Calculated properties

* Zr₂Ni₄InGa (No. 164), (101̄0) slab, 7.2 Å thick layer: vdW-DF2 (remark: doubtful: it includes the strain energy of another functional's geometry) γ_surf 1.57 J/m^2
* Mn₃Ni (No. 139): PBEsol (remark: doubtful) single-crystal elastic constant C12 160.7 GPa, single-crystal elastic constant C13 131.5 GPa, single-crystal elastic constant C33 301.9 GPa, single-crystal elastic constant C44 188.7 GPa, maximum atom-resolved spin moment 1.424 μB, polycrystalline Poisson's ratio ν (Hill average) 0.214
* In3Ga5Se4S4 (P3m1), I substituting for Se (site 4 of 4), 1 in 12: PET-OMAD-S+D3(BJ) (machine-learned potential) substitutional energy 0.67 eV
* BaSrCoWO₆ (No. 216), neutral Sr_Ba center, 40-atom host supercell: r²SCAN (remark: not the ground state) average DOS within approximately ±0.4 eV of the Fermi level 0.056 states/eV per atom, spin polarisation in the vicinity of the Fermi level -99.56 %, total magnetization of the cell 12 μB, maximum atom-resolved spin moment 2.662 μB
* Pb₃Sn₃S₄Se₂ (No. 2), Au_Sn center (next to 3 S and 3 Se), 1-in-9 replacement: TM (remark: doubtful: it includes the strain energy of another functional's geometry) substitutional energy 1.64 eV
* ScZr₃Cu₄ (No. 123), (110) slab, 11.3 Å thick layer: LDA (VWN) (remark: doubtful: it includes the strain energy of another functional's geometry) γ_surf 1.76 J/m^2
* InGeS₃ (No. 162): rVV10 volume per atom 23.2 Å³/atom
* Ca2GaGeAs (P21/m), P substituting for Ge, 1 in 6: PET-OMAD-S (machine-learned potential) substitutional energy -0.64 eV
* copper indium ditelluride (No. 122): DD-RSH-CAM calculated largest spacing between adjacent energy levels near the Fermi level 1.109 eV, calculated E_LUMO − E_HOMO 1.109 eV; vs experimental value: band gap = 0.95 eV
* CoPd3Ni4 (I4/mmm), (100) surface, 9.2 Å film: r²SCAN average DOS within approximately ±0.2 eV of the Fermi level 1.022 states/eV per atom, spin polarisation in the vicinity of the Fermi level -72.80 %, maximum atom-resolved spin moment 2.192 μB
* Zr₃Ti₃NbN₇ (No. 160): BEEF-vdW average DOS within approximately ±0.4 eV of the Fermi level 0.415 states/eV per atom
* zinc telluride (No. 59): PBEsol volume per atom 30.3 Å³/atom; vs experimental value: ZnTe (F-43m): volume = 28.08 Å³/atom (diffraction)
* AgHg2GaSe2S2 (Fmm2): PBEsol isotropic aggregate VS 1.585 km s⁻¹, Debye temperature derived from elastic moduli 182.4 K
* strontium copper tungstate (No. 87), (100) slab, 8.0 Å thick layer: r²SCAN work function Φ 5.39 eV
* TiPt₃Se₈ (No. 164), neutral Fᵢ center, 36-atom host supercell: r2SCAN+D3(BJ) average DOS within approximately ±0.4 eV of the Fermi level 0.161 states/eV per atom
* Nb₃Pd (No. 223), neutral Va_Pd center, 32-atom host supercell: PBEsol average DOS within approximately ±0.4 eV of the Fermi level 1.109 states/eV per atom
* Ga3Al2P4Sb (Cm): PET-MAD-S 1.6 (machine-learned potential) bulk modulus B 72 GPa
* Cr2Si2O7 (C2/m), neutral Si vacancy, 33-atom cell: r2SCANh (remark: not the ground state; doubtful: a reported test of magnetic order or of stability may not show what is said of it) total magnetization of the cell 14 μB
* Ti₂PtPdGa₂ (No. 187), Pb_Ga center (next to 3 Pd, 2 Pt and 6 Ti), 1-in-12 replacement: AM05 (remark: doubtful: it includes the strain energy of another functional's geometry) substitutional energy 1.64 eV
* Ba2Cu4GeSb3 (P-4m2), neutral Cu vacancy (site 1 of 3), 30-atom cell: HSE06 average DOS within approximately ±0.4 eV of the Fermi level 0.326 states/eV per atom
* Mg₄Pt₃ (No. 166), (0001) slab, 21.2 Å thick layer: PBEsol work function Φ 3.33 eV
* MoW₅Si₂ (No. 115): r2SCAN-L average DOS within approximately ±0.4 eV of the Fermi level 0.452 states/eV per atom, E_mix (ref. Mo₃Si and W₃Si, both Pm3̄n) -1.592 meV/atom
* BaHfSe3 (Cmcm), (110) surface, 10.0 Å film: r2SCAN+SOC (remark: doubtful: it includes the strain energy of another functional's geometry) γ_surf 0.33 J/m^2
* Si₈C₇Ge (No. 25), B_C center (site 2 of 5), 1-in-14 replacement: HSE06 average DOS within approximately ±0.4 eV of the Fermi level 0.019 states/eV per atom
* RbSnTe2S (P-1): PBEsol bulk modulus B 15 GPa
* In₃PAs₂ (No. 44), (100) slab, 6.4 Å thick layer: vdW-DF-C09 calculated minimum direct band gap 0.985 eV; vs experimental value: bulk In3PAs2 (alloy, F-43m): band gap = 0.7 eV (0 K, transmission edge and photoluminescence)
* CaPt₃Si (No. 107), (100) slab, 6.0 Å thick layer: r²SCAN average DOS within approximately ±0.2 eV of the Fermi level 0.307 states/eV per atom
* calcium indium oxide (No. 63), neutral Va_Ca center, 28-atom host supercell: DD-RSH-CAM calculated E_LUMO − E_HOMO 1.868 eV, total magnetization of the cell 2 μB, maximum atom-resolved spin moment 0.895 μB
* Zr₂AgAl (No. 123), Tl_Al center, 1-in-8 replacement: PET-MAD-S 1.6 (machine-learned potential) substitutional energy 1.16 eV
* Hf₃Ir₂RhAl₃ (No. 189): PBEsol volume per atom 16.7 Å³/atom
* ReAuGa₂ (No. 51): HSE06 calculated band gap 0.00 eV
* Zr₃TaN₂ (No. 63), neutral Oᵢ center, 24-atom simulation cell, with respect to the elemental phases: HSE06 (remark: doubtful: it includes the strain energy of another functional's geometry) energy of formation -4.12 eV